DFT results

Formula & Symmetry & System & Theory & Remark & Result & experimental value \\
\hline
ZrNi$_2$Si$_2$ & No. 139 & under biaxial strain of -2% in the (100) plane & DFT-PBEsol & - & electronic DOS in a window of about ±0.2 eV centered on the Fermi energy 0.546 states/eV per atom; total energy per atom referenced to zero strain 11.11 meV/atom; average in-plane stress (tensile positive) -6.889 GPa & - \\
CdHg2S2Se & R3m & -0.75% biaxial strain in the (0001) plane & hybrid DFT (HSE06) & - & calculated minimum direct band gap 0.637 eV; total energy per atom referenced to zero strain 1.012 meV/atom; average in-plane stress (tensile positive) -0.730 GPa & - \\
Fe$_3$PdPtNi$_7$ & No. 47 & - & EAM (force field) & - & lowest optical phonon frequency at Γ (imaginary shown as negative) 84.01 cm⁻¹ & - \\
Mn3Ga4 & Immm & - & HLE17 & - & net magnetic moment μ 1.42 μB/atom & - \\
Nb$_2$Mo$_2$CN$_2$ & No. 44 & - & hybrid DFT (HSE06) & - & calculated band gap E$_g$ 0.00 eV & - \\
Cr4TiC5 & R-3m & - & r²SCAN+rVV10 & - & net magnetic moment μ 0.72 μB/atom & - \\
LiO & P63/mmc & started as wurtzite & SevenNet-l3i5 (machine-learned potential) & - & E$_f$ -1.03 eV atom⁻¹ & Li2O2 (hexagonal, P63/mmc): formation enthalpy -636 kJ/mol \\
Ti2CoSi2 & P4/mbm & - & hybrid DFT (HSE06) & - & cell volume per atom 13.4 Å³/atom & - \\
SrBiFeSnO$_6$ & No. 146 & - & TASK & not the ground state & maximum atom-resolved spin moment 4.251 μB & - \\
Mn5HgS4Se2 & P3m1 & - & SevenNet-0 (machine-learned potential) & - & elastic stiffness constant C$_{44}$ 0.71 GPa; VRH Poisson's ratio 0.453 & - \\
Hf$_2$TaZrS$_8$ & No. 156 & - & DFT (LDA) & - & E$_f$ -1.73 eV atom⁻¹ & - \\
Ru$_6$Co$_6$CuNi$_3$ & No. 42 & - & DFT (r2SCAN) & - & electronic DOS in a window of about ±0.4 eV centered on the Fermi energy 0.915 states/eV per atom; spin polarization near E$_F$ 0.58 %; maximum atom-resolved spin moment 2.044 μB & - \\
PuCo2 & Fd-3m & - & optPBE-vdW & doubtful & cell volume per atom 13.3 Å³/atom & volume 14.55 Å³/atom (diffraction) \\
CoPtPdSi$_3$ & No. 99 & - & DFT (LDA) & - & E$_f$ -0.37 eV atom⁻¹ & - \\
CoPd$_2$ & No. 139 & - & DFT (r2SCAN) & - & longitudinal sound speed in the polycrystalline material 4.915 km s⁻¹; transverse elastic wave velocity in the polycrystal 2.513 km s⁻¹; elastic-constant Debye temperature T$_D$ 349.1 K & - \\
ScMnGe & No. 62 & - & HISS & not the ground state & calculated band gap E$_g$ 0.00 eV & - \\
L12 Ni3Sn & Pm-3m & +1% biaxial strain in the (001) plane, other dimensions held & DFT (r2SCAN) & - & ⟨d$_{NN}$⟩ 2.623 Å; distance from nickel to the closest atom in its first coordination shell 2.623 Å; largest Ni–ligand distance in the first coordination shell 2.636 Å & - \\
Ag$_5$In$_2$ & No. 2 & - & hybrid DFT (HSE06) & - & electronic DOS in a window of about ±0.2 eV centered on the Fermi energy 0.219 states/eV per atom & - \\
AlCo$_2$Cu$_5$ & No. 12 & - & PET-OMat-S (machine-learned potential) & - & lowest optical phonon frequency at Γ (imaginary shown as negative) 110.3 cm⁻¹ & - \\
Lu$_2$C & No. 166 & - & DFT (r2SCAN) & - & electronic DOS in a window of about ±0.2 eV centered on the Fermi energy 0.573 states/eV per atom; avg. Fermi velocity v$_F$ 2.270 10⁵ m/s; Hill shear modulus 44.42 GPa; aggregate Young's modulus Y (VRH) 112.0 GPa; elastic stiffness constant C$_{11}$ 187.9 GPa; elastic stiffness constant C$_{12}$ 49.90 GPa & - \\
CoNi$_2$Pd$_2$ & No. 139 & - & MACE-MPA-0 (machine-learned potential) & - & cell volume per atom 12.9 Å³/atom & - \\
SrCa3O12 & C2 & - & DFT (LDA) & - & calculated band gap E$_g$ 2.23 eV & - \\
CrC & Fm-3m & -3% biaxial strain in the (001) plane & DFT-PBEsol & - & electronic DOS in a window of about ±0.2 eV centered on the Fermi energy 0.983 states/eV per atom; avg. Fermi velocity v$_F$ 3.292 10⁵ m/s; maximum atom-resolved spin moment 0.000 μB; total energy per atom referenced to zero strain 35.22 meV/atom; average in-plane stress (tensile positive) -25.95 GPa & - \\
wolframite-type gallium tantalate & No. 13 & under biaxial strain of +2% in the (010) plane & DFT-PBEsol & doubtful & hole effective mass m$_h$* harmonically averaged over directions 2.702 m₀ & - \\